[PBE+D3(BJ)] hexagonal NbSe₂ [P6₃/mmc]: atomic volume = 20.5 Å³/atom; vs expt.: volume 21.44 Å³/atom (diffraction)
[DFT (PBEsol)] orthorhombic MoWN₂ [Pmm2], O_{N} (next to 2 Mo and 4 W), 1 of 16 replaced: length of lattice vector a = 2.840 Å, b = 2.872 Å, c-axis length = 4.944 Å, average distance from the dopant site to its 6 nearest neighbors = 2.265 Å, change in average atomic volume = 0.613 %
[LAK] TaWMo2 [P2/m], Ti substituting for W, 25% Ti: electronic density of states near the Fermi level (within about 0.4 eV) = 0.556 states/eV per atom
[MS2] orthorhombic CoVSi [Pnma]: calculated VBM–CBM gap = 0.00 eV
[hybrid DFT (HSE06)] Sn4Se3S5 [Cm], sheet, 2 layers: calculated VBM–CBM gap = 1.64 eV; vs expt.: bulk SnS1.25Se0.75 (alloy, P-3m1): optical gap 1.71 eV (300 K, piezoreflectance)
[DFT (PBE)] Li3Mo2AlO6 [C2/m]: electronic density of states near the Fermi level (within about 0.4 eV) = 0.077 states/eV per atom
[DFT (PBEsol)] (11-20) hexagonal CuIr surface [P-6m2], 6.6 Å thick layer: electronic density of states near the Fermi level (within about 0.2 eV) = 1.259 states/eV per atom
[DFT (PBE)] orthorhombic RuIr₃ [Imm2] (remark: doubtful: it includes the strain energy of another functional's geometry): mixing energy relative to Ru and Ir in the P63/mmc structure = -54.69 meV atom⁻¹
[hybrid DFT (HSE06)] LiCuClBr [P3m1], (11-20) surface, 7.8 Å film: electron affinity χ = 2.37 eV
[DFT (PBE)] (11-20) rhombohedral AlGa₂In₂P₅ surface [R3m], 8.0 Å thick layer: average nearest-neighbour interatomic distance = 2.412 Å, slab thickness d between the centres of the outermost atoms = 6.962 Å, minimum interatomic distance = 2.337 Å
[DFT (PBEsol)] zinc-blende SiSn, Sb_{Sn}, 1 of 16 replaced: length of lattice vector a = 6.010 Å, average distance from the dopant site to its 4 nearest neighbors = 2.633 Å, change in average atomic volume = 0.671 %
[PBE0@PBE] (11-20) CuPt-ordered AlInP₂ surface, 4.0 Å thick layer: calculated VBM–CBM gap = 3.43 eV; vs expt.: In0.5Al0.5P (zincblende random alloy, F-43m): smallest direct gap 2.6 eV (film, low-temperature optical absorption)